Calculated properties

Task: estimate the PBEsol result for RuRhAl2 (P4/mmm) (remark: without LO-TO splitting).
Answer: highest optical phonon frequency at Γ 355 1/cm

Q: What does PBEsol give for B2 ScAg (Pm$\bar{3}$m) (under an applied pressure of 10 GPa)?
A: The unit cell dimension a is 3.284 Å, the D$_{calc}$ is 7.168 g/cm^3, the mean nearest-neighbour (NN) spacing is 2.844 Å, the minimum first-shell distance around Ag is 2.844 Å, the longest Ag–neighbour distance in the first coordination sphere is 2.844 Å and the ΔV/V is -8.479 %.
As measured, ScAg (CsCl type, Pm-3m) at ambient pressure has a = 3.412 Å (298 K).

Task: estimate the PET-MAD-S 1.6 (machine-learned potential) result for cadmium germanium nitride (CdGeN$_2$) (R$\bar{3}$m).
Answer: formation energy 0.26 eV/atom

Task: estimate the rigid-ion Morse (force field) result for lithium calcium germanate (Li$_2$CaGeO$_4$) (I$\bar{4}$2m) (under biaxial strain of +4.5% in the (001) plane).
Answer: E$_{strained}$ − E$_{unstrained}$ 25.37 meV atom⁻¹ and average in-plane stress (tensile positive) 7.638 GPa

Task: estimate the r2SCAN result for Cu2 Ru1 (I4/mmm).
Answer: DOS near E$_F$ (about ±0.2 eV) 0.762 states/eV per atom, Fermi velocity averaged over the Fermi surface 4.403 10⁵ m/s, Drude ħω_p (rms average over x, y and z) 6.555 eV, unscreened plasma energy in the basal plane 7.524 eV, c-axis unscreened plasma energy 3.961 eV and orientation-averaged ρλ product 6.460 10⁻¹⁶ Ω m²

Q: What does r2SCAN give for C1 Hf1 N1 Ti1 (P4/mmm)?
A: The bulk modulus K is 269 GPa.

Task: estimate the PBEsol result for C2 Mo1 Ti1 V1 (R3m).
Answer: DOS near E$_F$ (about ±0.2 eV) 0.410 states/eV per atom, modulus of rigidity (Hill average) 141.8 GPa, E$_{VRH}$ 357.1 GPa, elastic stiffness c11 470.8 GPa, elastic stiffness c12 104.2 GPa and elastic stiffness c13 156.2 GPa

Task: estimate the r2SCAN result for Ag1 Zn1 (Fd$\bar{3}$m).
Answer: DOS near E$_F$ (about ±0.2 eV) 0.238 states/eV per atom and Fermi velocity averaged over the Fermi surface 14.69 10⁵ m/s

Q: What does PBEsol give for fcc silver?
A: The DOS near E$_F$ (about ±0.4 eV) is 0.277 states/eV per atom, the elastic stiffness c12 is 106.6 GPa, the elastic stiffness c44 is 54.09 GPa and the ω$_{max}$(Γ) of the simulation cell is 175.8 1/cm.
As measured, it has a C12 of 93.67 GPa (fcc, single crystal, 300 K) and a C44 of 45.3 GPa (single crystal, 298 K).

Q: What does PET-MAD-S 1.6 (machine-learned potential) give for rock-salt lithium fluoride (under an applied pressure of 1.5 GPa)?
A: The cell volume per atom is 7.9 A^3/atom.
In the lab, LiF (Fm-3m) at ambient pressure shows a volume of 8.17 Å³/atom (diffraction).

Q: What does PBEsol give for NbRh (P4/mmm) (remark: doubtful)?
A: The phonon resistivity ρ$_{ph}$ perpendicular to c at room temperature is 15.70 μΩ·cm, the ρ$_c$ (phonon-limited, 300 K) is 14.29 μΩ·cm, the EPC constant λ is 0.892 and the electron mean free path at room temperature is 4.893 nm.

Q: What does PBEsol give for Al2 Ta1 Ti1 (P4/mmm) (superlattice with 1/1 periodicity)?
A: The elastic stiffness c33 is 208.7 GPa, the elastic stiffness c44 is 121.6 GPa, the Drude ħω_p (rms average over x, y and z) is 5.156 eV, the unscreened plasma energy in the basal plane is 5.078 eV, the c-axis unscreened plasma energy is 5.308 eV and the orientation-averaged ρλ product is 9.970 10⁻¹⁶ Ω m².